First-principles data

When arsenolamprite (arsenic) (at 0.5 gigapascals) is calculated with r²SCAN+rVV10 (remark: doubtful: it relaxed to a cell whose proportions differ from the given one's by over 8%), the volume is 23.2 Å^3/atom. In experiments on As (Cmce) at ambient pressure, the volume is 22.43 Å³/atom (diffraction).

We ran DFT-LDA on ZrNiAuIn (P4mm, No. 99) and found that its calculated VBM–CBM gap is 0.00 eV.

When Al3B5N8 (P3m1, No. 156) (at 2 gigapascals) is calculated with PBE+D3(BJ), the ΔV/V is -4.784 %.

We ran DFT (PBEsol) on Ba2MnVSb4 (I-4m2) (-1.5% biaxial strain in the (001) plane) (remark: not the ground state; doubtful) and found that its volume is 28.4 Å^3/atom.

We ran r2SCAN meta-GGA on Mg2GeSiO6 (R3) and found that its calculated smallest direct gap is 5.778 eV.

We ran DFT (PBE) on barium monosilicide (Cmcm, No. 63) (remark: without LO-TO splitting) and found that its ω_max(Γ) is 321 cm^-1.

When a 2D sheet of germanium monoselenide is calculated with HSEsol, the EA is 3.29 eV.

When MoCrC2Se2 (P2/m, No. 10) is calculated with r2SCAN meta-GGA (remark: doubtful: it includes the strain energy of another functional's geometry), the E_f is 0.63 eV atom⁻¹.